First-principles data

Formula & Symmetry & System & Functional & Remark & Result & expt. \\
\hline
trigonal Al₂BaHg₂Mg & #164 & - & LDA & - & DOS near EF (about ±0.2 eV) 0.428 states/eV per atom & - \\
trigonal B₂GaSb₃ & #156 & - & GGA-PBEsol & - & cell volume per atom 21.1 Å3/atom & - \\
orthorhombic IrPSe & #31 & - & GGA-PBEsol & - & cell volume per atom 16.8 Å3/atom & - \\
tetragonal TeZn & #136 & - & HSE & - & cell volume per atom 30.5 Å3/atom & TeZn (F-43m): volume = 28.08 Å³/atom (diffraction) \\
SrLaAgGe & F-43m & - & r²SCAN-L & doubtful & DOS near EF (about ±0.2 eV) 0.362 states/eV per atom; ⟨vF⟩ 3.323 10⁵ m/s & - \\
cubic Nb₃Rh & #225 & - & HSE & doubtful & ⟨vF⟩ 4.165 10⁵ m/s & - \\
tetragonal Ge₂NiPtTi₂ & #115 & - & PBEsol+DMFT & - & largest local d moment surviving at long times in the paramagnet 0.011 μ_B; largest instantaneous d-shell magnetic moment 1.591 μ_B & - \\
hexagonal Ga₃PtSi₂Y₃ & #189 & - & SOGGA & - & DOS near EF (about ±0.2 eV) 0.414 states/eV per atom & - \\
tetragonal BeCu₂GeSe₄ & #121 & - & PET-OMAD-S (machine-learned potential) & - & lowest Γ-point phonon frequency excluding acoustic modes (imaginary reported as negative) 83.77 cm-1; average lattice thermal conductivity at 300 K 8.930 W m⁻¹ K⁻¹; phonon thermal conductivity perpendicular to the c-axis at 300 K 9.358 W m⁻¹ K⁻¹; κL along the c axis at 300 K 8.074 W m⁻¹ K⁻¹; average κL at 300 K (isotopically pure) 9.154 W m⁻¹ K⁻¹ & - \\
tetragonal As₂Mg & #98 & +1.8% [110]/[001] shear strain & r²SCAN & - & lowest Γ-point phonon frequency excluding acoustic modes (imaginary reported as negative) 84.80 cm-1; average lattice thermal conductivity at 300 K 6.958 W m⁻¹ K⁻¹; phonon thermal conductivity perpendicular to the c-axis at 300 K 5.964 W m⁻¹ K⁻¹; κL along the c axis at 300 K 8.946 W m⁻¹ K⁻¹; average κL at 300 K (isotopically pure) 7.021 W m⁻¹ K⁻¹ & - \\
Ta3Nb4 & I4/mmm & - & GGA-PBEsol & without LO-TO splitting & ω_max(Γ) 208 cm-1 & - \\
tetragonal Co₂CuTi₃ & #123 & biaxially strained by -1.5% in the (001) plane & rMS-RPBEl & - & total magnetic moment per atom 0.18 μ_B/atom & - \\
monoclinic AlCuSSe & #9 & - & GGA-PBEsol & - & formation enthalpy -0.72 eV atom⁻¹ & - \\
BaTcN3 & Cmcm & - & MS-PBEl & - & cell volume per atom 16.5 Å3/atom & - \\
orthorhombic Ag₄CaP₂ & #65 & +1.6% (001) biaxial strain, out-of-plane dimension fixed & r²SCAN & - & DOS near EF (about ±0.2 eV) 0.253 states/eV per atom; E_strained − E_unstrained 5.544 meV/atom; ⟨σ∥⟩ (tension positive) 2.883 GPa & - \\
rhombohedral AuCu₂Ir & #160 & lattice parameters set to NiAuCu₂ values & HISS & - & computed electronic band gap 0.00 eV & - \\